Computed values

## SrSO$_4$ (strontium sulphate) (Cmcm)
r2SCAN meta-GGA results
formation energy: -2.4 eV/atom
lab value: SrSO4 (celestite, Pnma): formation enthalpy = -345.3 kcal/mol (298 K)

## K2ReBr6 (C2/m)
r2SCAN+rVV10 results
energy above hull: 0.0 meV/atom
cohesive energy: 3.26 eV/atom
density: 4.52 g/cm³
formation energy with spin-orbit coupling: -1.167 eV/atom
lab value: K2ReBr6 (Fm-3m): formation enthalpy = -1036 kJ/mol (single crystal, 298 K); K2ReBr6 (J1_1 type, Fm-3m): density = 4.4 g/cm³ (X-ray density)

## Ti$_5$Sn$_3$P (P6$_3$/mcm)
r2SCAN meta-GGA results
electrons per atom (filled shells, Ti 3d): 3.0
band centre from the Fermi level (filled shells, Ti 3d): -1.66 eV
electrons per atom (filled shells, Sn 5s): 1.4
band centre from the Fermi level (filled shells, Sn 5s): -7.99 eV
electrons per atom (filled shells, Sn 5p): 3.1
band centre from the Fermi level (filled shells, Sn 5p): -2.96 eV

## YSi$_2$ (yttrium disilicide) (P6/mmm)
r2SCAN meta-GGA results
nearest neighbours (Si–Si): 2.35 Å
nearest neighbours (Y–Si): 3.08 Å

## Mn$_2$TiSi (P4/mmm)
r2SCAN meta-GGA results
quadrupole coupling size (Ti): 15.9 MHz
highest NQR line (Ti): 3.40 MHz
field gradient Vzz (Si): 1.74 ×10²¹ V/m²
field gradient's asymmetry (Si): 0.00

## C$_{16}$H$_8$N$_6$ (P2$_1$/c)
r2SCAN+rVV10 results
electron effective mass: 5.40 m_e

## AgTe$_2$ (Pnnm)
r2SCAN+rVV10 results
colour CIELAB (L*): 67
colour CIELAB (a*): -2
colour CIELAB (b*): -2
colour CIELAB (C*): 3

## CaMn$_2$Sb$_2$ (P-3m1)
r2SCAN+rVV10 results
gap slope with pressure: -45.0 meV/GPa
calculated gap slope with log volume: 2.17 eV
calculated least direct gap slope with log volume: 1.98 eV
log moment slope with log volume: 0.23
hydrostatic bulk modulus: 48.3 GPa
lab value: bulk modulus = 42 GPa (single crystal, single-crystal XRD in a diamond anvil cell below 5.4 GPa)

## Ca2ZnPtO6 (P21/c)
r2SCAN meta-GGA results
elastic constant (C11): 204 GPa
elastic constant (C12): 111 GPa
elastic constant (C13): 117 GPa
elastic constant (C22): 216 GPa
elastic constant (C23): 126 GPa
elastic constant (C33): 216 GPa

## La6NiRhIn2 (P-1)
r2SCAN meta-GGA results
elastic constant (C45): -2.1 GPa
elastic constant (C46): -2.8 GPa
elastic constant (C56): 0.9 GPa

## LiLaBiH (P4/nmm)
r2SCAN meta-GGA results
electrons per atom (filled shells, La 5d): 1.9
electrons per atom (filled shells, La 4f): 0.2
band centre from the valence band top (filled shells, La 4f): -2.01 eV
electrons per atom (filled shells, Bi 6s): 1.6
band centre from the valence band top (filled shells, Bi 6s): -10.75 eV
electrons per atom (filled shells, Bi 6p): 4.1

## Cs$_2$SrCdSb$_2$ (Pmc2$_1$)
r2SCAN+rVV10 shifted to the HSE06 gap results
refractive index at 589 nm (along a): 4.04
refractive index at 589 nm (along b): 3.59
refractive index at 589 nm (along c): 3.79

## FeIr (C2/m)
r2SCAN meta-GGA results
sizes of spin moments (with spin-orbit coupling, Fe): 3.11 μB

## Mg$_3$ZrRh$_4$ (R-3m)
r2SCAN meta-GGA results
field gradient Vzz (Zr): 0.39 ×10²¹ V/m²
field gradient's asymmetry (Zr): 0.00
quadrupole coupling size (Zr): 1.66 MHz
highest NQR line (Zr): 0.499 MHz

## Fe$_3$Ir (Immm)
r2SCAN meta-GGA results
plasma frequency: 5.28 eV
rms Fermi velocity: 6.03 ×10⁵ m/s
resistivity times mean free path: 11.7 ×10⁻¹⁶ Ω m²
lowest plasma frequency: 5.01 eV
highest plasma frequency: 5.49 eV
resistivity times mean free path along best axis: 11.1 ×10⁻¹⁶ Ω m²

## La$_3$Zn$_2$Ga (Cmmm)
r2SCAN meta-GGA results
mean Bader basin volume (La): 25.5 Å³
mean Bader basin volume (Zn): 26.9 Å³
mean Bader basin volume (Ga): 29.7 Å³

## Ga$_7$Sn$_6$ (R-3m)
r2SCAN meta-GGA results
resistivity times mean free path along worst axis: 15.2 ×10⁻¹⁶ Ω m²

## Rb$_2$MgU$_2$S$_6$ (C2/m)
r2SCAN+rVV10 results
field gradient Vzz (Rb): -6.20 ×10²¹ V/m²
field gradient's asymmetry (Rb): 0.09
quadrupole coupling size (Rb): 20.0 MHz
highest NQR line (Rb): 10.0 MHz
field gradient Vzz (Mg): -0.46 ×10²¹ V/m²
field gradient's asymmetry (Mg): 0.48

## Sc$_3$CoRu$_2$Ga$_3$ (P-62m)
r2SCAN meta-GGA results
magnetic moment: 0.0 μB/atom

## BaBi$_6$O$_4$(PO$_4$)$_4$ (P-1)
r2SCAN meta-GGA results
gap slope with pressure: 64.5 meV/GPa
calculated gap slope with log volume: -4.03 eV
hydrostatic bulk modulus: 62.6 GPa

## ScIrGa$_2$ (Cmcm)
r2SCAN meta-GGA results
states at the Fermi level: 0.55 per eV per atom

## RhIrSb$_6$ (C2/m)
r2SCAN+rVV10 results
electrons per atom (filled shells, Rh 4d): 8.4
band centre from the Fermi level (filled shells, Rh 4d): -3.44 eV
electrons per atom (filled shells, Ir 5d): 8.1
band centre from the Fermi level (filled shells, Ir 5d): -3.58 eV
electrons per atom (filled shells, Sb 5s): 1.7
band centre from the Fermi level (filled shells, Sb 5s): -9.94 eV

## Na$_2$ScReO$_6$ (R-3)
r2SCAN meta-GGA results
distance to the next valence band: 0.00 eV

## Tl$_3$NpSb$_2$Se$_6$ (C2/m)
r2SCAN+rVV10 shifted to the HSE06 gap results
refractive index at long wavelengths: 3.57
electronic permittivity: 12.8
refractive index at 589 nm: 4.61
birefringence at long wavelengths: 0.040
birefringence at 589 nm: 0.219
onset of direct absorption at 1 per μm: 1.58 eV

## AuGe5Se4 (I4/mmm)
r2SCAN meta-GGA results
density: 6.83 g/cm³

## SrMoON$_2$ (P1)
r2SCAN meta-GGA results
volume: 13 Å³/atom

## Bi4CdS7 (Cm)
r2SCAN shifted to the HSE06 gap with spin–orbit coupling results
refractive index at long wavelengths: 3.60
electronic permittivity: 12.9
refractive index at 589 nm: 4.40
birefringence at long wavelengths: 0.469
birefringence at 589 nm: 0.528
onset of direct absorption at 1 per μm: 1.05 eV

## Tl$_2$SeBr$_6$ (I4/m)
r2SCAN+rVV10 results
field gradient Vzz (Tl): -3.03 ×10²¹ V/m²
field gradient's asymmetry (Tl): 0.00
field gradient Vzz (Se): 0.87 ×10²¹ V/m²
field gradient's asymmetry (Se): 0.00

## Ba13Nb14O42 (P-1)
r2SCAN meta-GGA results
elastic constant (C24): 9.8 GPa
elastic constant (C25): 5.8 GPa
elastic constant (C26): 12.2 GPa
elastic constant (C34): -17.9 GPa
elastic constant (C35): 1.2 GPa
elastic constant (C36): 2.9 GPa

## ZnSb$_2$Te (R3m)
r2SCAN+rVV10 results
calculated band gap: 0.1 eV

## Li$_3$MnRuO$_6$ (C2)
r2SCAN+U results
calculated band gap: 1.3 eV

## Tl$_2$FeBr$_2$F$_2$ (C2/m)
r2SCAN+U+rVV10 results
nearest neighbours (Fe–F): 1.94 Å
nearest neighbours (Tl–F): 2.65 Å
nearest neighbours (Fe–Br): 2.73 Å